Computed values

In the lab, unstrained Si2N2O (Cmc21) shows a refractive index of 1.74 (at 589 nm, least principal value).
Task: estimate the G0W0+BSE result for Si2N2O (Cmc2_1, no. 36) (+1.6% biaxial strain in the (100) plane).
Answer: index of refraction at 589 nm (excitons included) 1.851

Task: estimate the r²SCAN result for In7P2As2Sb3 (R3m, no. 160) (+1.2% uniaxial strain along [0001]) (remark: without LO-TO splitting).
Answer: highest optical phonon frequency at Γ 303 1/cm

Task: estimate the HSE06 result for intermetallic VMo6 (R-3m, no. 166).
Answer: V/N 15.1 Å³ per atom

Q: What does LAK give for CaNiMnGe2 (calcium nickel manganese germanide) (I-4m2, no. 119)?
A: The DOS near EF (about ±0.2 eV) is 0.432 states/eV per atom, the spin polarization P close to the Fermi level is 23.06 % and the largest on-site spin moment is 3.663 Bohr magnetons.

Q: What does r²SCAN give for Rb3KCu4O4 (rubidium potassium copper oxide) (Imm2, no. 44)?
A: The calculated energy band gap is 1.27 eV.

Q: What does r²SCAN give for TaRhNi (P63/mmc)?
A: The density is 13.73 g/cc, the mean distance to the closest neighbouring atom is 2.519 Å, the unit cell dimension a is 4.247 Å, the c-axis lattice parameter is 5.304 Å and the average nearest-neighbor distance at the 14-coordinate Rh site is 2.768 Å.

Q: What does r²SCAN-L give for Pd2AuGaSn (P3m1)?
A: The formation energy from the elements is -0.27 eV per atom.

Task: estimate the WC result for Ga4TeS3Se2 (Cm).
Answer: V/N 26.7 Å³ per atom

Task: estimate the PBEsol result for TaSiP2 (Amm2).
Answer: V/N 15.3 Å³ per atom

Task: estimate the r²SCAN result for K2AcSbSe4 (P2/m, no. 10) (remark: without LO-TO splitting).
Answer: highest optical phonon frequency at Γ 165 1/cm

Task: estimate the PBEsol result for Hg3SSe2 (P3m1, no. 156) (-2.4% uniaxial strain along [11-20], other dimensions held) (remark: without LO-TO splitting).
Answer: highest optical phonon frequency at Γ 275 1/cm

Task: estimate the PBEsol result for intermetallic Ca4Cu (Pm-3m, no. 221).
Answer: formation energy from the elements 0.02 eV per atom